DFT results

formula & space group & system & method & remark & result & experimental value \\
\hline
titanium dioxide & Pnma & - & LAK & doubtful: it includes the strain energy of another functional's geometry & energy relative to anatase 88.09 meV per atom & - \\
gallium phosphide & - & under biaxial strain of +1% in the (001) plane & PBE & - & CBM effective mass 0.32 m_e & GaP (F-43m): electron mass 0.25 m_e (n-type, cyclotron mass, B along [100], pulsed-field cyclotron resonance) \\
TaSi & Pm-3m & - & r2SCAN & - & N(E) within ~0.2 eV of E_F 0.747 states/eV per atom; free-carrier plasma energy averaged over all directions 6.782 eV; direction-averaged ρλ 6.749 10⁻¹⁶ Ω m² & - \\
Ga1 N3 Sc1 Y1 & P3m1 & - & mBJ & - & CBM effective mass 0.46 m_e & - \\
zinc oxide & F-43m & -4.5% uniaxial strain parallel to [111] & PBE0 & - & calculated direct band gap 3.054 eV & unstrained ZnO (zinc blende, F-43m): band gap 3.27 eV \\
silicon carbide & P3m1 & under biaxial strain of +0.75% in the (0001) plane & PBE & - & strain energy per atom 1.926 meV per atom; avg. in-plane stress (+ = tension) 3.908 GPa & - \\
Ca1 P2 Zn2 & P-3m1 & - & PBEsol & without LO-TO splitting & top zone-centre optical mode 298 cm-1 & - \\
titanium dicarbide & P6/mmm & - & PBEsol & - & E_f 0.4 eV/atom & - \\
galena (PbS) & Fm-3m & +3.6% biaxial strain in the (001) plane, other dimensions held & r2SCAN & - & average nearest-neighbor distance 2.987 Å; minimum first-shell distance around S 2.987 Å; maximum first-shell S–neighbour separation r_max 3.095 Å & - \\
Al1 B1 P2 & P3m1 & under biaxial strain of +1% in the (11-20) plane, other dimensions fixed & r2SCAN & - & directional harmonic mean hole mass ⟨1/m_h*⟩⁻¹ 0.408 m_e & - \\
Cu1 Lu1 S2 & P3m1 & - & r2SCAN & - & E_f -1.6 eV/atom & - \\
cadmium telluride & - & pressurized to 1.5 GPa & PBEsol & - & cell volume per atom 33 Å3/atom & CdTe (F-43m) at ambient pressure: volume 34.01 Å³/atom (diffraction) \\